PBE+D3(BJ) gives SnMoS3Te (P3m1, No. 156) a formation energy of -0.47 eV per atom.
DFT (LDA) predicts that TaWS3Te (P3m1, No. 156) (remark: doubtful: it includes the strain energy of another functional's geometry) has a formation energy of -0.85 eV per atom.
MACE-MPA-0 (machine-learned potential) gives ilmenite-type MgSnO3 (R-3) a formation energy of -2.24 eV per atom.
DFT-PBEsol predicts that the hafnium tin titanium oxide HfSnTi2O8 (P2, No. 3) (remark: doubtful: it includes the strain energy of another functional's geometry) has a formation energy of -2.89 eV per atom.
DFT-r2SCAN gives Hf2S2SeTe (P3m1) (remark: doubtful: it includes the strain energy of another functional's geometry) a formation energy of -1.29 eV per atom.
DFT-PBE predicts that Al3As2Sb (P3m1, No. 156) has a formation energy of -0.35 eV per atom.
DFT-PBEsol gives the calcium titanium tin oxide Ca2TiSnO6 (Pmm2, No. 25) (remark: doubtful: it includes the strain energy of another functional's geometry) a formation energy of -2.62 eV per atom.
DFT-PBEsol predicts that ScNi5 (P6/mmm) has a formation energy of -0.29 eV per atom.
DFT (LDA) gives the yttrium indium aluminum nitride Y2In3AlN6 (Cm, No. 8) (remark: doubtful: it includes the strain energy of another functional's geometry) a formation energy of -1.09 eV per atom.
DFT-PBE gives YHg (Pm-3m) a formation energy of -0.52 eV per atom.
PET-MAD-S 1.6 (machine-learned potential) gives the indium gallium phosphide In2GaP3 (I-4m2, No. 119) a formation energy of -0.40 eV per atom.
Experiment gives YTaO4 (P2/c) a formation enthalpy of -2067 kJ/mol (M' monoclinic, powder, 298 K, oxide melt solution calorimetry with literature oxide enthalpies). SevenNet-0+D3(BJ) (machine-learned potential) predicts that M'-yttrium orthotantalate has a formation energy of -3.35 eV per atom.
DFT (LDA) gives the niobium rhenium tin sulfide NbReSn2S8 (Pmm2, No. 25) (remark: doubtful: it includes the strain energy of another functional's geometry) a formation energy of -0.51 eV per atom.
As measured, SnO (P4/nmm) has a formation enthalpy of -285.8 kJ/mol, or -1.481 eV/atom (298 K). MACE-MPA-0 (machine-learned potential) predicts that SnO (stannous oxide) (Cmce, No. 64) (remark: doubtful: it includes the strain energy of another functional's geometry) has a formation energy of -1.29 eV per atom.
DFT-PBE gives BaPbTiSnO6 (P42/mmc, No. 131) a formation energy of -2.21 eV per atom.
PET-OMat-S (machine-learned potential) gives the Fe-Co-Ni compound Fe3Co2Ni (P-3m1, No. 164) a formation energy of -0.01 eV per atom.
DFT-PBE gives the indium aluminum phosphide In4AlP5 (R3m, No. 160) a formation energy of -0.29 eV per atom.
SevenNet-l3i5 (machine-learned potential) gives Ba2InSbO6 (P4/mmm, No. 123) a formation energy of -2.07 eV per atom.
DFT-PBE gives LaPbAlSnO6 (F-43m, No. 216) a formation energy of -2.28 eV per atom.
PBE+U predicts that the sodium chromium oxide Na3CrO3 (P213, No. 198) has a formation energy of -1.74 eV per atom.
DFT-PBE predicts that the Fe-Co-Pt compound Fe5Co2Pt3 (P4/mmm, No. 123) has a formation energy of -0.13 eV per atom.
In experiments on BeCl2 (Ibam), the formation enthalpy is -1.693 eV/atom (α', direct combustion of elements). r2SCAN+D3(BJ) gives α-BeCl2 (Ibam) a formation energy of -1.65 eV per atom.
DFT-PBE predicts that ZrSi3O8 (C222) (remark: doubtful: it includes the strain energy of another functional's geometry) has a formation energy of -2.57 eV per atom.
revTPSS gives C2Ge5Si5 (P3m1, No. 156) (remark: doubtful: it includes the strain energy of another functional's geometry) a formation energy of 0.38 eV per atom.